Q: What does PBE+U give for EuCo5As3 (Cmcm)?
A: The volume is 14.7 Å³ per atom.

Q: What does r²SCAN give for CuAu-ordered Ga<sub>2</sub>PAs (#115)?
A: The volume is 21.5 Å³ per atom.

Task: estimate the PBE+D4 result for AlBN2 (Amm2).
Answer: volume 11.1 Å³ per atom

Task: estimate the PBE+D3(BJ) result for cubic In1 Na2 Tl1 (#216).
Answer: volume 24.9 Å³ per atom

Task: estimate the r²SCAN result for orthorhombic Hf1 La1 N1 O2 (#24).
Answer: volume 13.8 Å³ per atom

When unstrained GaSe (P63/mmc) is measured, the volume is 24.24 Å³/atom (diffraction).
Q: What does PET-OMAD-S+D3(BJ) (machine-learned potential) give for γ-gallium monoselenide (#160) ((0001) plane strained biaxially by +2%)?
A: The volume is 23.5 Å³ per atom.

Task: estimate the GGA-PBEsol result for trigonal Al1 As1 Ga2 P2 (#156).
Answer: volume 21.0 Å³ per atom

Task: estimate the LDA result for tetragonal Ag2 In1 Te4 Y1 (#82).
Answer: volume 33.3 Å³ per atom

Q: What does PBE+SOC give for cubic Mo1 Ta1 W2 (#216)?
A: The volume is 16.4 Å³ per atom.

Q: What does PET-OMAD-S (machine-learned potential) give for rhombohedral barium hexafluorostannate (#148) ((0001) plane strained biaxially by +1.5%)?
A: The volume is 15.0 Å³ per atom.

Q: What does vdW-DF-cx give for trigonal Pt4 Se4 Te6 Ti1 (#156)?
A: The volume is 23.6 Å³ per atom.

Q: What does GGA-PBE give for trigonal Cu1 Sb1 Se1 Te1 (#156)?
A: The volume is 26.1 Å³ per atom.

Task: estimate the SevenNet-0 (machine-learned potential) result for hexagonal C1 O4 Si1 (#173).
Answer: volume 12.0 Å³ per atom

When Ta2O5 (Pmmm) at ambient pressure is measured, the volume is 12.73 Å³/atom (diffraction).
Task: estimate the LDA result for Ta2O5 (Pmm2) (at 10 GPa).
Answer: volume 11.7 Å³ per atom

Q: What does GGA-PBEsol give for Cd7Sn (P4/mmm)?
A: The volume is 21.8 Å³ per atom.

Q: What does GGA-PBEsol give for orthorhombic As1 In3 P1 Sb1 (#44)?
A: The volume is 29.2 Å³ per atom.

Task: estimate the rVV10 result for monoclinic Hf1 Pt1 Te4 (#10) (pressure: 2 GPa).
Answer: volume 28.4 Å³ per atom

When Fe (Im-3m) is measured, the volume is 11.73 Å³/atom (diffraction).
Task: estimate the LDA result for Fe (Im-3m) (no spin).
Answer: volume 9.8 Å³ per atom

Q: What does PET-OMat-S (machine-learned potential) give for hexagonal C6 Nb2 Ta1 Ti3 (#187)?
A: The volume is 11.9 Å³ per atom.

Q: What does GGA-PBE give for AuBiSeTe (P3m1) (at 2 GPa)?
A: The volume is 31.0 Å³ per atom.

Task: estimate the Stillinger-Weber (force field) result for Cd2Zn3S4Se (R3m) (at 0.5 GPa).
Answer: volume 22.2 Å³ per atom

Task: estimate the BLYP result for trigonal Mg2 O3 Zn1 (#164) ((0001) plane strained biaxially by +2%).
Answer: volume 12.2 Å³ per atom

When CuInO2 (R-3m) is measured, the volume is 13.60 Å³/atom (diffraction).
Task: estimate the PBEsol+U result for delafossite copper indium oxide (#166).
Answer: volume 13.7 Å³ per atom

Task: estimate the r²SCAN result for tetragonal Nb1 O6 Sr2 Ti1 (#123).
Answer: volume 12.6 Å³ per atom

Task: estimate the CHGNet 0.3.0 (machine-learned potential) result for hexagonal Mg1 O3 Zn2 (#186).
Answer: volume 12.3 Å³ per atom

When unstrained Cs3AlF6 (Fm-3m) is measured, the volume is 20.26 Å³/atom (diffraction).
Q: What does GGA-PBE give for cubic caesium hexafluoroaluminate (-1% [111] uniaxial strain)?
A: The volume is 20.9 Å³ per atom.

Task: estimate the MACE-MPA-0 (machine-learned potential) result for CuGaSi2O6 (C2/c).
Answer: volume 14.6 Å³ per atom

Q: What does PET-OMat-S (machine-learned potential) give for cubic Ga1 Mn3 (#223) (+1% [111] uniaxial strain)?
A: The volume is 11.7 Å³ per atom.

Task: estimate the GGA-PBEsol result for monoclinic N4 Nb1 Ta2 Zr1 (#10).
Answer: volume 10.8 Å³ per atom

Task: estimate the GGA-PBE result for tetragonal As3 Ga1 In2 (#119) ((001) plane strained biaxially by +3%).
Answer: volume 28.4 Å³ per atom

In experiments on WO3 (P21/c), the volume is 13.24 Å³/atom (diffraction).
Task: estimate the r²SCAN result for ReO3-type tungstia.
Answer: volume 13.7 Å³ per atom

Q: What does PBE+D3(BJ) give for Mo2SSe2Te (Cm)?
A: The volume is 20.1 Å³ per atom.